PBE+D3 predicts that tetragonal LaNaS₂ (I4₁/amd, #141) has a computed energy gap of 2.27 eV. DFT-HSE06 gives orthorhombic MnMgF₄ (Cmmm, #65) a magnetic moment per atom of 0.83 μB/atom. PBE+U gives NaGdTe2 (Fd-3m) a magnetic moment per atom of 1.75 μB/atom. PET-MAD-S 1.6 (machine-learned potential) predicts that cubic TiNaKF₆ (F-43m, #216) (remark: without LO-TO splitting) has a highest optical phonon frequency at Γ of 610 cm⁻¹. CHGNet 0.3.0 (machine-learned potential) predicts that tetragonal AlFeBi₂O₆ (P4/mmm, #123) has a volume of 11.6 Å³ per atom. PET-OMat-S+D3(BJ) (machine-learned potential) predicts that hexagonal WSeTe (P-6m2, #187) (under biaxial strain of +2% in the (0001) plane) has a volume of 22.8 Å³ per atom. DFT-PBEsol gives tetragonal RbCsFCl (P4/mmm, #123) a lowest optical phonon frequency at Γ (imaginary shown as negative) of -81.60 cm⁻¹. PET-MAD-S 1.6 (machine-learned potential) predicts that hexagonal Ba₂H₃NO₆ (P-62m, #189) (ε_[0001] = +1%, uniaxial) has a volume of 13.3 Å³ per atom. Experimentally, unstrained Ba2H3NO6 (P-62m) has a volume of 13.09 Å³/atom (150 K, diffraction). DFT-PBEsol predicts that hexagonal Fe₂AsBr (P-6m2, #187) (moments aligned ferromagnetically) has an a-axis lattice constant of 3.617 Å, a c-axis lattice parameter of 5.858 Å, a density of 6.668 g/cm³ and a ⟨d_NN⟩ of 2.414 Å. DFT-PBE predicts that trigonal InAgBr₂ (P-3m1, #164) (under biaxial strain of +3% in the (0001) plane) has a strain along the (0001) plane normal of -3.287 %. MACE-MPA-0 (machine-learned potential) gives inverse perovskite SnCa₃O a formation energy per atom of -1.69 eV per atom. DFT (LDA) predicts that cubic MoBaO₃ has a DOS within ~0.2 eV of E_F of 0.370 states/eV per atom. DFT-PBEsol predicts that rhombohedral SnAs (R3m, #160) (constrained to the BiAs lattice) has a computed energy gap of 0.00 eV. DFT-r2SCAN gives cubic WSi₂ (Fm-3m, #225) a volume of 16.7 Å³ per atom. In experiments on WSi2 (I4/mmm), the volume is 13.48 Å³/atom (diffraction). RPBE gives orthorhombic GeSiC (Imm2, #44) a computed energy gap of 0.00 eV. SevenNet-l3i5 (machine-learned potential) gives trigonal MgSiN₂ (P3m1, #156) a modulus of rigidity (Hill average) of 66.87 GPa, a VRH-averaged elastic modulus E of 176.1 GPa, a c11 of 292.1 GPa, a c12 of 145.1 GPa, a c13 of 76.84 GPa and a c33 of 271.2 GPa. In the lab, MgSiN2 (Pna21) shows a shear modulus of 113 GPa (powder) and a Young's modulus of 281 GPa (ceramic). LAK gives LaLuSc2O6 (P-3m1) (-0.5% biaxial strain in the (0001) plane) an effective mass of electrons of 0.93 m_0. DFT-PBEsol predicts that monoclinic NbZrO₄ (P2₁/m, #11) has a density of 6.406 g/cm³, a ⟨d_NN⟩ of 2.045 Å, an a-axis lattice constant of 6.139 Å, a b lattice parameter of 3.544 Å, a c-axis lattice parameter of 6.299 Å and a β angle of the conventional unit cell of 110.2 degrees. DFT-PBEsol gives trigonal Mg₂Cd₂S₃Se (P3m1, #156) a volume of 24.5 Å³ per atom. DFT-r2SCAN gives orthorhombic Al₂GaP₂As (Imm2, #44) (sheared by +4.5% between the [001] and [100] axes) (remark: without LO-TO splitting) a highest optical phonon frequency at Γ of 445 cm⁻¹. PBE+D3(BJ) predicts that CdZnSSe (Pmm2) has a volume of 23.9 Å³ per atom. PW91 predicts that Zn4Sn2SiGeN8 (P1) (-1% biaxial strain in the (001) plane) has a harmonic mean of the directional hole effective masses of 0.470 m_0. DFT-PBEsol predicts that rhombohedral BiSb (R3m, #160) (ε_[0001] = +3%, uniaxial) (remark: without LO-TO splitting) has a highest optical phonon frequency at Γ of 128 cm⁻¹. PET-OMat-S (machine-learned potential) gives tetragonal Cr₂BaAs₂ (I4/mmm, #139) (remark: not the ground state) a volume of 22.1 Å³ per atom. DFT-r2SCAN gives Mg2Zn3O5 (Imm2) (-1% biaxial strain in the (001) plane) a harmonic mean of the directional hole effective masses of 1.200 m_0, an energy relative to the unstrained structure of 0.858 meV atom⁻¹ and an average in-plane stress (tensile positive) of -1.136 GPa. DFT (LDA) predicts that trigonal MoSiC₂ (P3m1, #156) has an average electron speed at the Fermi level of 3.650 10⁵ m/s. DFT-r2SCAN predicts that tetragonal PbTiBa₂O₆ (P4/mmm, #123) (remark: doubtful: it includes the strain energy of another functional's geometry) has a formation energy per atom of -2.65 eV per atom. DFT-PBE gives a two-dimensional crystal of ReWTe₄ an E_vac − E_F of 4.36 eV. DFT-PBE predicts that monoclinic SnSi₃CGe₃ (Cm, #8) has a minimum first-shell distance around Sn of 2.263 Å and a maximum distance from Sn to its first-shell neighbors of 2.263 Å. DFT (LDA) gives NbS2 (P-3m1) (at 8 GPa) a DOS within ~0.2 eV of E_F of 0.465 states/eV per atom and an average electron speed at the Fermi level of 5.626 10⁵ m/s. DFT-PBE gives TiGeSi (Pmc21) a computed energy gap of 0.00 eV. DFT-PBE predicts that cubic Pd (Fm-3m, #225) has a DOS within ~0.2 eV of E_F of 2.246 states/eV per atom, an average electron speed at the Fermi level of 2.748 10⁵ m/s, a modulus of rigidity (Hill average) of 42.81 GPa, a VRH-averaged elastic modulus E of 118.4 GPa, a c11 of 200.7 GPa and a c44 of 63.26 GPa. When it is measured, the shear modulus is 43 GPa (polycrystal, coarse-grained, fully dense), the Young's modulus is 121 GPa (isotropic mean value), the C11 is 226.2 GPa (280 K) and the C44 is 71.7 GPa (fcc, 298 K).